DFT results

| formula | symmetry | system | expt. | functional | result |
|---|---|---|---|---|---|
| C8H6S2 | P21/c, #14 | - | - | DFT-PBEsol | calculated minimum vertical band gap 2.631 eV |
| CuTaF6 | P42/mcm, #132 | - | - | DFT-PBEsol | lowest zone-centre optic mode frequency (negative when imaginary) -37.41 cm-1; orientationally averaged electronic relative permittivity εr,∞ 3.744; long-wavelength index of refraction (isotropic average) 1.935 |
| TiPtIn | P-62m, #189 | - | - | MACE-MPA-0 (machine-learned potential) | lowest zone-centre optic mode frequency (negative when imaginary) 49.70 cm-1 |
| RuAl2 | Cmcm, #63 | - | - | DFT-HSE06 | bulk elastic modulus 183 GPa |
| Rb2NaAuH6 | I4/mmm, #139 | - | - | TPSSh | calculated minimum vertical band gap 3.082 eV |
| CoSb2MnO6 | C2/c | - | - | PBE+U | magnetic moment per atom 0.60 μB per atom |
| chalcopyrite silver aluminum sulfide | - | under 1 GPa pressure | AgAlS2 (I-42d) at ambient pressure: a = 5.69, c = 10.24 Å (experiment); AgAlS2 (chalcopyrite, I-42d) at ambient pressure: density 3.94 g/cm³ | DFT-HSE06 | a-axis lattice constant 5.712 Å; lattice constant c 10.32 Å; crystal density 3.926 g/cm3; mean NN distance 2.328 Å; shortest bond length from S to its first coordination sphere 2.250 Å; maximum first-shell bond length around sulfur 2.560 Å |
| SrGa2As2 | P63/mmc, #194 | - | - | optB88-vdW | formation energy per atom -0.73 eV/atom |